Calculated properties

Compound	Space group	System	Functional	Remark	ΔHf [eV per atom]	observed
Zn2AsBr	-	free-standing 2D crystal	PBE+D3(BJ)	-	-0.28	-
NbSSe	R3m	-	PBE+D3(BJ)	-	-1.01	-
PtNiSiGe	P2_1, no. 4	superlattice period 2 + 2	LDA	-	-0.54	-
ordered Sn0.25Ge0.75S0.5Te0.25Se0.25	Pm, no. 6	superlattice period 1 + 1	rev-vdW-DF2	-	-0.31	-
Sc2ZrAs2SeS	Pmm2	2 + 2 superlattice	PBEsol	-	-1.32	-
paraelectric lithium niobate	-	-	SevenNet-0 (machine-learned potential)	-	-2.48	LiNbO3 (rhombohedral, R3c): formation enthalpy -1342 kJ/mol (powder, 298 K, oxide melt solution calorimetry with thermochemical cycle)
wurtzite magnesium selenide	-	-	LDA	-	-1.24	MgSe (NaCl type (B1), Fm-3m): formation enthalpy -272 kJ/mol, or -1.41 eV/atom (298 K)
PdPtBiSn	P3m1, no. 156	superlattice period 3 + 3	PBE	-	-0.39	-
CdHgO2	P3m1	-	PBE+D3	-	-0.63	-
TiGe	F-43m	-	MACE-MPA-0 (machine-learned potential)	-	0.49	-
Fe2PtNi	P4/mmm	-	LAK	doubtful: it includes the strain energy of another functional's geometry	-0.24	-
Li2VSeS	Cmm2, no. 35	superlattice period 2 + 2	SevenNet-l3i5 (machine-learned potential)	-	-0.86	-
Ga2Al2SiCO2	P3m1, no. 156	superlattice period 2 + 2	MACE-MPA-0 (machine-learned potential)	doubtful: it relaxed to a cell whose proportions differ from the given one's by over 8%	-0.69	-
Ru2GeSi	P21	-	r2SCAN	doubtful: it includes the strain energy of another functional's geometry	-0.45	-
SrPdPt	P-4m2, no. 115	superlattice period 2 + 2	r2SCAN	-	-0.81	-
In2AlAs2Sb	P3m1	-	PBE	doubtful: it includes the strain energy of another functional's geometry	-0.22	-